At the DFT-PBEsol level, LaSO (Cmce) (under +1.2% shear between [100] and [001]) (remark: without LO-TO splitting) shows a highest zone-center phonon frequency of 502 cm⁻¹. In the lab, unstrained LaSO (Cmce) shows a highest zone-centre phonon of 498 cm⁻¹ (powder, Raman). At the PET-OMat-S (machine-learned potential) level, Pd4AuCuSn4 (Pm) (+2.4% [010] uniaxial strain) shows a volume of 20 Å³ per atom. According to MACE-MPA-0 (machine-learned potential), alpha-quartz SiO2 (P3121) has a volume of 13 Å³ per atom. In experiments on it, the volume is 12.58 Å³/atom (diffraction). At the TASK level, CsInBr3 (R-3) shows a mean electron effective mass of 0.26 electron masses.